Simulation summary

compound & symmetry & case & measured & theory & remark & result \\
\hline
β-Si$_3$N$_4$ & - & at p = 20 GPa & Si3N4 (P63/m) at ambient pressure: highest zone-centre phonon 1047 cm⁻¹ (Raman) & PBEsol & without LO-TO splitting & highest Γ-point phonon frequency 1128 cm-1 \\
Ag$_2$ZnPbS$_4$ & I$\bar{4}$2m, no. 121 & - & - & PBE & - & cell length a 5.696 Å; cell length c 12.01 Å; crystal density 5.255 g/cm3; mean NN distance 2.445 Å; shortest S–X distance (X in the first shell) 2.375 Å; longest S–X distance (X = first-shell neighbor) 2.607 Å \\
alpha-GeTe & R3m, no. 160 & - & GeTe (Fm-3m): volume 26.81 Å³/atom (diffraction) & LDA & - & cell volume per atom 26 A^3/atom \\
ReSeTe & - & two-dimensional (2D) nanosheet & - & PBE & without LO-TO splitting & highest Γ-point phonon frequency 255 cm-1 \\
Ni4AgCuSn2 & R3m & - & - & PET-OMat-S (machine-learned potential) & without LO-TO splitting & highest Γ-point phonon frequency 214 cm-1 \\
ordered Ba$_{0.5}$Sr$_{0.5}$TiO$_3$ & Pmm2, no. 25 & uniaxially strained by +0.8% along [001] & - & PBEsol & - & cell volume per atom 12 A^3/atom \\
AgIn$_3$As$_2$Se$_2$ & P$\bar{4}$m2, no. 115 & - & - & r2SCAN & - & cell volume per atom 28 A^3/atom \\
Mg2LaTaO6 & R-3 & -1% biaxial strain in the (0001) plane & - & PBEsol & doubtful & harmonic average of the effective mass of holes over crystal directions 1.696 m0 \\
MgPt & P2$_1$3, no. 198 & - & - & PET-OMat-S (machine-learned potential) & - & cell volume per atom 16 A^3/atom \\
CaTiO$_2$Se & Pmm2, no. 25 & - & - & LDA & without LO-TO splitting & highest Γ-point phonon frequency 638 cm-1 \\
VNiSi & P$\bar{6}$2m, no. 189 & - & - & PET-OMat-S (machine-learned potential) & not the ground state; without LO-TO splitting & highest Γ-point phonon frequency 419 cm-1 \\
TaTiMo$_2$ & Cmm2, no. 35 & - & - & PBEsol & - & crystal density 10.90 g/cm3; mean NN distance 2.681 Å; cell length a 3.170 Å; unit cell dimension b 4.564 Å; cell length c 8.862 Å; ⟨d⟩ from the Ti site to its 14 NNs 2.947 Å \\
PbZnSSe & P3m1 & - & - & r2SCAN & - & harmonic average of the effective mass of holes over crystal directions 0.676 m0 \\
Cu2MnSnS4 & I-4 & - & - & PBE & doubtful & near-Fermi-level density of states (DOS, window half-width ≈ 0.2 eV) 0.069 states/eV per atom; spin polarization near the Fermi level 1.48 % \\
TaMoN$_2$ & P3m1, no. 156 & - & - & optB88-vdW & - & near-Fermi-level density of states (DOS, window half-width ≈ 0.2 eV) 0.600 states/eV per atom \\
In & Fm-3m & - & In (I4/mmm): volume 25.49 Å³/atom (diffraction) & PET-OMat-S (machine-learned potential) & - & cell volume per atom 28 A^3/atom \\
ordered InSe$_{0.5}$S$_{0.5}$ & P$\bar{6}$m2, no. 187 & - & - & LDA (VWN) & doubtful: the gap is so narrow that the bands may be inverted & average electron effective mass 0.07 m0 \\
ordered PtGe$_{0.5}$Si$_{0.5}$ & Pmn2$_1$, no. 31 & uniaxially strained by -0.75% along [010] & - & PBE & - & calculated bandgap energy 0.0 eV \\
TiSn$_3$S$_8$ & - & two-dimensional (2D) nanosheet, lattice fixed to that of ZrSn$_3$S$_8$ & - & rSCAN & - & average electron effective mass 0.49 m0 \\
rutile MgF$_2$ & P4$_2$/mnm, no. 136 & input structure in space group 58, Pnnm & band gap 12.2 eV & HSE06@PBE & - & calculated lowest direct bandgap 9.683 eV \\
ordered W$_{0.5}$Mo$_{0.5}$S$_{1.5}$Se$_{0.5}$ & Cm, no. 8 & (100) plane strained biaxially by -2% & - & PET-MAD-S 1.6+D3(BJ) (machine-learned potential) & - & cell volume per atom 18 A^3/atom \\
Mo2Ru2CP3 & P3m1 & +2.25% biaxial strain in the (0001) plane & - & r2SCAN & - & cell length a 3.290 Å; cell length c 11.59 Å; crystal density 7.628 g/cm3; mean NN distance 2.348 Å; shortest Ru–X distance (X in the first shell) 2.313 Å; longest Ru–X distance (X = first-shell neighbor) 2.384 Å \\
ordered Sn$_{0.25}$Si$_{0.75}$O$_2$ & P$\bar{4}$m2, no. 115 & at p = 6 GPa & - & PBEsol & - & cell volume per atom 19 A^3/atom \\
Sn3GeSi2N8 & Pm & +1.5% biaxial strain in the (001) plane & - & PBEsol & - & average electron effective mass 0.24 m0 \\